At the PBEsol+DMFT level, CrMn$_{2}$Ru (No. 225) shows a largest long-lived d-shell local moment in the paramagnetic state of 3.768 Bohr magnetons and an instantaneous d-shell moment (maximum over sites) of 3.966 Bohr magnetons.
At the HSE06 level, Sn4Se5S3 (Cm) shows a volume of 25.8 A^3/atom.
According to HISS, Ga$_{3}$AlN$_{2}$Sb$_{2}$ (No. 160) has a volume of 18.8 A^3/atom.
According to rVV10, HfSeTe (No. 156) ((0001) biaxial strain, ε = +1%) has a wavenumber of the lowest-lying optical phonon at the Brillouin zone centre (negative if imaginary) of 76.53 cm-1.
At the r2SCAN level, Al$_{4}$Si (No. 87) shows a basal-plane resistivity due to electron-phonon scattering at 300 K of 5.186 micro-ohm cm, a phonon-limited resistivity along the c axis at 300 K of 4.957 micro-ohm cm, an EPC constant λ of 0.675 and an electron mean free path at 300 K of 11.40 nm.
At the r2SCAN level, PbSi$_{5}$C$_{6}$ (No. 115) shows a wavenumber of the lowest-lying optical phonon at the Brillouin zone centre (negative if imaginary) of 97.77 cm-1, a lattice thermal conductivity at 300 K, averaged over x, y and z of 131.1 W/mK, a lattice thermal conductivity perpendicular to the c axis at 300 K of 180.4 W/mK and a mean phonon thermal conductivity κ$_{ph}$ at 300 K, excluding phonon-isotope scattering of 143.3 W/mK.
According to MS-PBEl, Cd$_{2}$SeO (No. 8) has a theoretical band gap of 0.27 eV.
At the LDA level, ordered AlSb$_{0.5}$As$_{0.5}$ (No. 123) shows an electronic density of states near the Fermi level (within about 0.4 eV) of 0.441 states/eV per atom and a maximum zone-centre vibrational frequency of the computational cell of 275.4 cm-1.
At the rev-vdW-DF2 level, Cd$_{4}$Hg$_{2}$S$_{4}$TeSe (No. 1) (remark: doubtful: it includes the strain energy of another functional's geometry) shows a ΔE$_{mix}$ vs. Cm Cd$_{2}$HgS$_{2}$Te and Cm Cd$_{2}$HgS$_{2}$Se of 1.947 meV atom⁻¹.
According to HSE06, HfZr$_{2}$C$_{3}$ (No. 156) ((0001) biaxial strain, ε = +0.8%) has a theoretical smallest direct gap of 0.896 eV, a strain energy per atom of 1.608 meV atom⁻¹ and an average of the two in-plane principal stresses (tension taken as positive) of 1.971 GPa.
According to HSE06, Ta$_{2}$ZrMoP$_{4}$ (No. 25) (remark: doubtful: it includes the strain energy of another functional's geometry) has a ΔE$_{f}$ of -1.05 eV atom⁻¹.
According to rVV10, InGa$_{3}$Te$_{3}$Se (No. 156) has a compression modulus of 26 GPa.
According to LDA, alpha-vanadia (No. 59) has a theoretical band gap of 1.76 eV. In experiments on it, the optical gap is 2.31 eV (powder, diffuse reflectance).
According to PET-OMat-S (machine-learned potential), Zn$_{2}$InPN$_{4}$ (No. 31) has a ΔE$_{f}$ of -0.34 eV atom⁻¹.
At the LDA level, NbRu3 (P63/mmc) shows a theoretical band gap of 0.00 eV. When NbRu3 (phase not stated) is measured, the band gap is 0 eV (a metal, no gap).
At the PBEsol level, Ba$_{2}$Ca$_{2}$Au$_{4}$As$_{3}$P (No. 8) (under 1 GPa pressure) (remark: without LO-TO splitting) shows a highest optical phonon frequency at Γ of 276 cm-1.
At the PET-OMat-S+D3(BJ) (machine-learned potential) level, K$_{2}$HgBr$_{2}$Cl$_{2}$ (No. 12) shows a ΔE$_{f}$ of -1.53 eV atom⁻¹.
According to HSE06, aluminum orthophosphate (AlPO$_{4}$) (No. 216) (cell parameters taken from AlVO$_{4}$) has a theoretical band gap of 6.11 eV. When unstrained AlPO4 (phase not stated) is measured, the optical gap is 8.1 eV.
According to r2SCAN-L, LaGa2Cu3O6 (C2/m) (remark: doubtful: it includes the strain energy of another functional's geometry) has a ΔE$_{f}$ of -1.72 eV atom⁻¹.
At the PBEsol level, Ga5P4As (I-4m2) shows a volume of 20.6 A^3/atom.
According to r2SCAN0, ScGaAl$_{2}$N$_{4}$ (No. 156) (uniaxial strain ∥ [0001]: -1%) has a theoretical band gap of 5.16 eV.
At the r2SCAN+D3(BJ) level, In2AlBP4 (I-42m) shows a theoretical band gap of 1.39 eV.
According to MACE-MPA-0 (machine-learned potential), MnFeCoSn (No. 47) (cell parameters taken from MnCoRuSn) (remark: without LO-TO splitting) has a highest optical phonon frequency at Γ of 228 cm-1.
According to r2SCAN, Al4CO4 (Cmc21) (-1% uniaxial strain along [010]) (remark: without LO-TO splitting) has a highest optical phonon frequency at Γ of 923 cm-1.
At the r2SCAN level, Ga$_{3}$P$_{2}$As (No. 44) shows a polycrystalline shear wave velocity of 3.437 km/s and a Debye temperature from elastic constants of 411.0 K.
At the PBEsol level, ZrTiHfN$_{3}$ (No. 44) shows a longitudinal wave speed c$_{L}$ in a polycrystal of 7.397 km/s, a polycrystalline shear wave velocity of 4.292 km/s and a Debye temperature from elastic constants of 639.2 K.
At the r2SCAN level, SbOCl$_{2}$Br (No. 12) (remark: doubtful: it includes the strain energy of another functional's geometry) shows a ΔE$_{f}$ of -0.87 eV atom⁻¹.
According to PET-OMAD-S (machine-learned potential), LiLaAg$_{2}$ (No. 166) (remark: without LO-TO splitting) has a highest optical phonon frequency at Γ of 338 cm-1.
At the HISS level, Hg$_{2}$Zn$_{3}$SeTe$_{4}$ (No. 160) shows a theoretical smallest direct gap of 0.701 eV.
According to PBEsol, TaPdIn (Cmcm) has a compression modulus of 169 GPa.
At the PBEsol level, PbCd$_{2}$Se$_{2}$S (No. 8) shows an average high-frequency dielectric constant of 7.330 and a long-wavelength index of refraction (isotropic average) of 2.707.
According to LDA, Mg$_{2}$KInS$_{4}$ (No. 121) (cell parameters taken from Mg$_{2}$AgInS$_{4}$) has a theoretical smallest direct gap of 2.446 eV.